LDA run on GeSc2SeTe3 (space group Imm2, no. 44), [010] axis strained uniaxially by +3% finished: volume = 26.3 Å³/atom
TPSS run on LaScAl2O6 (space group I-42m) (remark: doubtful: it includes the strain energy of another functional's geometry) finished: energy of formation = -3.30 eV/atom
PBE run on LaOBiS2, two-dimensional crystal, biaxially strained in plane by +1% finished: calculated band gap = 0.94 eV
PBE+U run on half-Heusler LuNiBi (space group F-43m) (remark: doubtful) finished: shear modulus (Hill average) = 49.70 GPa, Young's modulus (Hill average) = 124.4 GPa, elastic constant C11 = 163.3 GPa, elastic constant C12 = 43.52 GPa, elastic constant C44 = 43.87 GPa, Poisson's ratio (Hill average) = 0.252
MS2 run on Ba2VNbO6 (space group P4/mmm, no. 123), under uniaxial strain of +1.5% in the [001] direction, other dimensions fixed finished: spin polarisation near the Fermi level = 83.61 %
HSE06@PBE run on arsenic selenide (As2Se3) (space group C2/m, no. 12), [001] axis strained uniaxially by -1% (remark: doubtful: the k-points may have missed a band edge, or a crossing of bands) finished: calculated band gap = 0.93 eV; vs measured: As2Se3 (P21/c): band gap 1.99 eV (an indirect gap, at 10 K, by electroabsorption, on a single crystal)
PBE run on NbWO4 (space group Cmmm, no. 65), +2.4% (001) biaxial strain finished: volume = 12.0 Å³/atom
PBE run on eta2-AlCu, -2.4% (100) biaxial strain finished: longest distance from Al to its first shell of neighbours = 3.051 Å, strain normal to the (100) plane = 1.534 %
PBE+D3(BJ) run on ordered ZrNCl0.5Br0.5 (space group Pmm2, no. 25), -0.8% (001) biaxial strain finished: lattice constant a = 3.537 Å, lattice constant b = 4.083 Å, lattice constant c = 8.437 Å, density = 4.440 g/cm³, mean distance to the nearest neighbour = 2.311 Å, shortest distance from N to its first shell of neighbours = 2.128 Å
PBE run on SrFCl (space group P63/mmc, no. 194) finished: calculated band gap = 5.62 eV
AM05 run on TiGe (space group F-43m), on the lattice of SnGe finished: calculated smallest direct gap = 0.410 eV
PBE run on alpha-hafnium finished: volume = 22.4 Å³/atom; vs measured: volume 22.38 Å³/atom (diffraction)
PBEsol run on LaBiAl2O6 (space group Imm2) finished: mean electron mass = 0.35 m_e
PBE run on WTi3Se5Te3 (space group P3m1) finished: density of states within about 0.4 eV of the Fermi level = 0.541 states/eV per atom
PET-OMAD-S (machine-learned potential) run on PtPdTe4 (space group P21/c) finished: energy of formation = -0.27 eV/atom
PBE+D3(BJ) run on PbGeCl6 (space group P312, no. 149) finished: volume = 30.3 Å³/atom